Crystal  Space group  measured  Method  Energy of formation [eV/atom]
AlVTe2O8  P21/c  -  DFT (PBEsol)  -1.9
CaI₂  P-3m1  formation enthalpy -533 kJ/mol (298 K)  HSE06, corrected for spin-orbit coupling  -1.8
Ba₂GdInSe₅  Cmc2₁  -  BEEF-vdW  -1.7
CsSCN  Pnma  formation enthalpy -50 kcal/mol, or -0.542 eV/atom (298 K, thiocyanate)  PBE0  -0.5
alpha-La₂S₃  -  formation enthalpy -1184 kJ/mol  HSE06 hybrid DFT  -2.4
rhombohedral Bi2Se3  R-3m  formation enthalpy -33.45 kcal/mol (298 K, thermochemical measurement)  r²SCAN+D3  -0.4
PbB₄O₇  Pmn2₁  formation enthalpy -2858 kJ/mol (298 K)  r2SCAN meta-GGA  -2.4
RbH₂PO₄  I-42d  formation enthalpy -1562.9 kJ/mol, or -2.0248 eV/atom (298 K)  HSE06+D3  -2.0